First-principles data

According to r2SCAN, Cs3CuF6 [No. 2] (remark: without LO-TO splitting) has a highest zone-center phonon of 492 cm-1.

According to r2SCAN, Al2Au2SSe3 [No. 5] has a static dielectric constant of 10.

According to HSE06, AlAuO2 [No. 33] has a volume of 16 Å³/atom.

At the r2SCAN level, CdPb3S2Se2 [No. 160] (uniaxially strained by -4.5% along [11-20], zero transverse strain) shows an energy relative to the unstrained cell of 16.32 meV/atom and a uniaxial stress, positive in tension of -4.685 GPa.

According to PET-MAD-S 1.6 (machine-learned potential), Ge2W [No. 139] (-1% [110] uniaxial strain) has a lowest optical phonon at the zone centre (negative if imaginary) of 166.7 cm⁻¹.

At the GAM level, Cd3Se7Zn4 [No. 146] shows a volume of 28 Å³/atom.

At the PBEsol level, Cu4Ru [No. 139] shows a bulk modulus of 196 GPa.

At the PBEsol level, MgO6SrTi2 [No. 225] shows a bulk modulus of 189 GPa.

According to optB88-vdW, PtSe6SnTi [No. 156] ((0001)-plane biaxial strain: +2.4%) has a density of states within about 0.2 eV of the Fermi level of 0.321 states/eV per atom, an energy relative to the unstrained cell of 10.39 meV/atom and a mean in-plane stress, positive in tension of 2.869 GPa.

At the LAK level, L12 TiPd3 [Pm-3m] (-1.5% uniaxial strain along [111]) shows a volume of 16 Å³/atom. Experimentally, unstrained TiPd3 (Pm-3m) has a volume of 13.94 Å³/atom (diffraction).

At the LDA level, Co3Ga2Ge2 [No. 71] shows a density of states within about 0.2 eV of the Fermi level of 0.551 states/eV per atom.

According to SevenNet-0 (machine-learned potential), PdPtRu2 [No. 123] (remark: without LO-TO splitting) has a highest zone-center phonon of 167 cm-1.

At the r2SCAN+rVV10+SOC level, CdCu2GeS2Se2 [No. 5] shows a volume of 21 Å³/atom.

At the r2SCAN level, Hf4Si4TaW3 [No. 121] (remark: doubtful: the cell and its end members may not have kept one structure) shows an energy of mixing from HfTaSi and HfWSi in the P4/nmm structure of -16.59 meV/atom.

At the r2SCAN level, LiNaS [No. 129] shows a formation energy of -1.4 eV/atom.

At the r2SCAN level, O3Sn2 [No. 14] shows a mean distance from Sn to its 6 nearest neighbours of 2.362 Å.